Simulation summary

The (010) facet of monoclinic BaNb2O6 [#12] (7.8 Å film) was studied in DFT (PBEsol), where its calculated lowest direct band-gap energy E_dir equals 3.647 eV. As measured, bulk BaNb2O6 (C2221) has a band gap of 3.84 eV (powder, diffuse reflectance).
Within HISS, the (101) facet of tetragonal PdS [#131] (12.1 Å film) is found to have a calculated lowest direct band-gap energy E_dir of 1.849 eV. In the lab, PdS (P42/m) shows a band gap of 1.6 eV (approximate, n-type).
Within HSE06 hybrid DFT, the (110) facet of orthorhombic YSc2InN4 [#74] (6.9 Å film) is found to have a calculated lowest direct band-gap energy E_dir of 2.249 eV.
Within HSEsol+SOC, trigonal Hf2ZrS3Se3 [#157] is found to have a calculated lowest direct band-gap energy E_dir of 2.037 eV and a direction-averaged hole mass mh (harmonic mean) of 0.290 m_0.
Within HISS, Hg2ZnO3 [Cmc21] is found to have a calculated lowest direct band-gap energy E_dir of 0.701 eV.
trigonal MgZn2N2 [#164] was studied in HSEsol, where its calculated lowest direct band-gap energy E_dir equals 1.448 eV.
Within r2SCAN meta-GGA, the (110) facet of orthorhombic SrCa3Ge2 [#26] (12.8 Å film) is found to have a calculated lowest direct band-gap energy E_dir of 0.459 eV.
Within vdW-DF2, the (11-20) facet of hexagonal La2PtSe [#194] (4.1 Å film) (remark: doubtful: the gap is so narrow that the bands may be crossed or inverted) is found to have a calculated lowest direct band-gap energy E_dir of 0.055 eV.
Within HSE06 hybrid DFT, the (100) facet of tetragonal Ba2Sr2P2O [#139] (9.6 Å film) is found to have a calculated lowest direct band-gap energy E_dir of 1.111 eV.
Within HISS, the (100) facet of monoclinic MgTl2Cl4 [#12] (11.6 Å film) is found to have a calculated lowest direct band-gap energy E_dir of 4.849 eV.
Within DFT-LDA, the (10-10) facet of hexagonal CaAgBi [#186] (4.2 Å film) is found to have a calculated lowest direct band-gap energy E_dir of 0.556 eV.
Within HSE06 hybrid DFT, trigonal LiLuSTe [#156] is found to have a calculated lowest direct band-gap energy E_dir of 3.595 eV and a direction-averaged hole mass mh (harmonic mean) of 0.348 m_0.
Within HISS+SOC, the (010) surface of MgCd2Zn2S5 [Cm] (7.9 Å film) is found to have a calculated lowest direct band-gap energy E_dir of 3.768 eV.
Within HSE06 hybrid DFT, the (100) facet of orthorhombic Hg4ZnSe4Te [#44] (8.6 Å film) is found to have a calculated lowest direct band-gap energy E_dir of 1.377 eV.
The (110) facet of tetragonal SrCaO2 [#123] (7.4 Å film) was studied in HSE06 hybrid DFT, where its calculated lowest direct band-gap energy E_dir equals 3.572 eV.
Within HSE06 hybrid DFT, the (110) surface of Al2GeTe [I-42d] (14.8 Å film) is found to have a calculated lowest direct band-gap energy E_dir of 1.289 eV.